tetragonal AlInNa2S4 (No. 82) | vdW-DF3-opt2 | electron effective mass m* 0.30 m_0
rhombohedral Cd2STe3Zn2 (No. 160) | PET-OMat-S (machine-learned potential) | polycrystalline shear modulus in the Voigt-Reuss-Hill approximation 15.16 GPa | polycrystalline Young's modulus (Hill) 40.38 GPa | C11 58.22 GPa | C12 30.62 GPa | C13 26.20 GPa | C33 81.07 GPa
La3GeN2 (I4/mmm) | mBEEF | E_f -1.16 eV per atom
monoclinic Li3MgRu4Zn4 (No. 8) | GGA-PBEsol | minimum optical phonon frequency ω_min at the Γ point (imaginary modes negative) 47.13 cm⁻¹
trigonal Ni2Pd (No. 164) | rMS-RPBEl | magnetic moment 0.61 Bohr magnetons per atom
tetragonal BaNO2Ta (No. 123) | SevenNet-l3i5 (machine-learned potential) | E_f -2.31 eV per atom
Ba2BiTaO6 (C2/m) | HSE | calculated energy band gap 3.53 eV [expt.: Ba2BiTaO6 (R-3): band gap = 3.2 eV (film, 40 nm, optical absorption)]
La2Ir3AlSi4 (P-4m2), at 1.5 GPa | PET-OMat-S (machine-learned potential) | cell volume per atom 17.9 Å³/atom
cubic BiP3Y4 (No. 221) | r²SCAN | cell length a 5.858 Å | crystal density 5.432 g/cm3 | nearest-neighbor distance averaged over all atoms 2.929 Å
orthorhombic Au2GeS4Zn (No. 31) | r²SCAN | cell volume per atom 21.8 Å³/atom
Sb (R-3m) | rev-vdW-DF2 (remark: doubtful) | average Fermi velocity 5.227 10⁵ m/s
trigonal tungsten hemicarbide (W2C) (No. 162), (11-20) biaxial strain, ε = +2% | rSCAN | cell volume per atom 12.8 Å³/atom
TiMoWO9 (P4mm) | r²SCAN | degree of spin polarisation around EF -61.19 %
triclinic C26H16 (No. 2), at a pressure of 0.5 GPa | r2SCAN+D3(BJ) (remark: without LO-TO splitting) | highest optical phonon frequency at Γ 3195 cm⁻¹
trigonal Cs2H6MnNa (No. 164), (0001) biaxial strain, ε = -3% | AM05 | largest local magnetic moment (spin contribution) 1.577 μ_B | strain-induced change in total energy 3.691 meV per atom | average of the two in-plane principal stresses (tension taken as positive) -1.038 GPa
tetragonal ordered In0.75Ga0.25P (No. 121) | r2SCAN0 | calculated energy band gap 2.48 eV [expt.: In0.75Ga0.25P (P63mc): band gap = 1.6 eV (nanostructure, 10 K, photoluminescence assigned to band-to-band emission)]
tetragonal Co4Ga3Mg (No. 123) | MACE-MPA-0 (machine-learned potential) | minimum optical phonon frequency ω_min at the Γ point (imaginary modes negative) 120.7 cm⁻¹
Ca2Pd2InSn3 (Cm) | r²SCAN | DOS within ~0.2 eV of EF 0.357 states/eV per atom
TaSe2 (P-6m2), +4.5% biaxial strain in the (0001) plane | TASK | DOS within ~0.4 eV of EF 0.668 states/eV per atom
hexagonal EuLiP (No. 194) | LDA | magnetic moment 2.33 Bohr magnetons per atom
monoclinic Ag2AuPdSn6 (No. 3), ε_[100] = -1.6%, uniaxial | r²SCAN | cell length a 5.865 Å | b lattice parameter 6.604 Å | c-axis lattice parameter 6.597 Å | crystal density 8.743 g/cm3 | nearest-neighbor distance averaged over all atoms 2.781 Å | minimum distance from Sn to its nearest neighbors 2.741 Å
HgS (P42/mnm) | HSE | calculated direct band gap 0.556 eV [expt.: HgS (α, P3121): band gap = 2.03 eV (direct)]
tetragonal C4TiV5 (No. 83) | HSE | E_f -0.49 eV per atom
ScTiNO2 (Imma) | PBEsol0 | onset of the high-absorption region (α ≥ 10/μm) 2.898 eV | R(589 nm) 24.11 % | refractive index n (λ = 589 nm) 2.922 | extinction coefficient at 589 nm 0.133 | refractive index n (λ = 193 nm) 2.381 | extinction coefficient at 193 nm 1.495
CuTi2Te4 (C2/m) | optB88-vdW | DOS within ~0.2 eV of EF 0.811 states/eV per atom
tetragonal magnesium orthogermanate (Mg2GeO4) (No. 122) | SevenNet-l3i5 (machine-learned potential) | B0 94 GPa [expt.: Mg2GeO4 (Pnma): bulk modulus = 124.6 GPa (powder, synchrotron XRD in a diamond-anvil cell)]
Sr2CaSnO (P4/mmm) | MACE-MPA-0+D3(BJ) (machine-learned potential) | E_f -1.69 eV per atom
monoclinic HfTe8TiZr2 (No. 10), at a pressure of 4 GPa | LDA | DOS within ~0.4 eV of EF 0.399 states/eV per atom
tetragonal CdNi2Pd (No. 123) | LDA (VWN) | DOS within ~0.2 eV of EF 1.171 states/eV per atom | average Fermi velocity 2.722 10⁵ m/s | degree of spin polarisation around EF -39.68 % | largest local magnetic moment (spin contribution) 0.399 μ_B
MnRe2O8 (P-3m1), +1.5% biaxial strain in the (0001) plane, other dimensions held | rVV10 (remark: not the ground state) | magnetic moment 0.45 Bohr magnetons per atom
trigonal In2Mg2O5 (No. 164) | RPA@r2SCAN | E_f -2.20 eV per atom
rhombohedral C4CrV2Zr (No. 160) | MACE-MPA-0 (machine-learned potential) | C44 191.0 GPa | ν_VRH 0.277 | longitudinal wave speed cL in a polycrystal 9.099 km/s | aggregate shear-wave velocity VS 5.053 km/s | Debye temperature derived from elastic moduli 785.7 K